Computed values

| compound | space group | case | method | result | observed |
|---|---|---|---|---|---|
| ScAsSe2Te | R3m | - | PET-OMat-S+D3(BJ) (machine-learned potential) | C44 37.67 GPa; ν_H 0.237 | - |
| NiPtGeSi | P2_1/m | - | DFT-PBEsol | cell volume per atom 14.1 Å^3/atom | - |
| chalcopyrite copper gallium diselenide | - | - | DFT-r2SCAN | cell volume per atom 21.8 Å^3/atom | volume 21.76 Å³/atom (293 K, diffraction) |
| HfO2 | P42/nmc | -2% biaxial strain in the (001) plane | rSCAN | cell volume per atom 10.6 Å^3/atom | unstrained HfO2 (P21/c): volume 11.53 Å³/atom (diffraction) |